We ran PET-OMATPES (a learned potential that was trained on r2SCAN), at its own relaxed structure and not DFT's on rocksalt MgS and found that its volume is 17.6 Å³/atom. As measured, MgS (Fm-3m) has a volume of 17.61 Å³/atom (diffraction).
When α-GaTe is calculated with HSEsol, the Debye temperature is 166 K. In the lab, it shows a Debye temperature of 158 K (monoclinic).
We ran optB88-vdW on Na2ZnGe2Se6 [I4/mcm] and found that its lattice constant a is 7.808 Å and its lattice constant c is 18.975 Å. In experiments on it, a = 7.757, c = 18.734 Å (293 K, diffraction).
We ran optB86b-vdW on rhombohedral CrBr<sub>3</sub> and found that its spin moment of Cr is 2.80 μB. Experimentally, it has an ordered moment of 2.83 μB (rhombohedral BiI3 type, for Cr, polarized neutron diffraction).
We ran hybrid DFT (HSE06) on palmierite-type Sr<sub>3</sub>(PO<sub>4</sub>)<sub>2</sub> and found that its volume is 12.9 Å³/atom. Measurements on it find a volume of 12.76 Å³/atom (diffraction).
We ran BLYP on SrGa<sub>2</sub>O<sub>4</sub> [P2<sub>1</sub>/c, no. 14] (remark: of the electrons alone, at long wavelengths) and found that its refractive index is 1.83 and its birefringence is 0.0484.
When Ba4Ga4SnSe12 [P-421c] is calculated with HSEsol, the calculated least direct gap is 2.41 eV. In experiments on it, the band gap is 2.16 eV (tetragonal).
We ran r2SCANh on skutterudite LaRu<sub>4</sub>P<sub>12</sub> and found that its lattice constant a is 8.058 Å. Experiment gives LaRu4P12 (Im-3) a = 8.06 Å (filled skutterudite, high-pressure synthesis).